Simulation summary

With r²SCAN, we obtain for Ca3LaHfTa3O14 in R-3m a mean atomic volume of 13 Å3/atom.
With r²SCAN+rVV10, we obtain for monoclinic BiP₂O₆F in P2₁/c a mean atomic volume of 14 Å3/atom.
Calculations on tetragonal Hf₅Fe₂Cu in P4mm with r²SCAN yield a mean atomic volume of 17 Å3/atom.
With r²SCAN, we obtain for tetragonal triuranium silicide in I4/mmm a mean atomic volume of 19 Å3/atom. As measured, U3Si (Pm-3m) has a volume of 20.52 Å³/atom (diffraction).
With r²SCAN, we obtain for tetragonal InPaO₄ in P4₁22 a mean atomic volume of 13 Å3/atom.
Calculations on orthorhombic Ta₃BC₂ in Pmmn with r²SCAN yield a mean atomic volume of 11 Å3/atom.
With r²SCAN, we obtain for monoclinic CaCeMnFeO₆ in P2₁ a mean atomic volume of 11 Å3/atom.
With r²SCAN+U, we obtain for monoclinic CoGa₂TiO₆ in C2/c a mean atomic volume of 11 Å3/atom.
With r²SCAN, we obtain for Mo3Ge2 in Pnma a mean atomic volume of 16 Å3/atom.
Calculations on orthorhombic TaFeSi in Pnma with GGA-PBEsol yield a mean atomic volume of 13 Å3/atom.
With r²SCAN, we obtain for Li2PtTeSe5 in P-1 (no spin) a mean atomic volume of 22 Å3/atom.
Calculations on GaAl2BN4 in Pc with r²SCAN yield a mean atomic volume of 10 Å3/atom.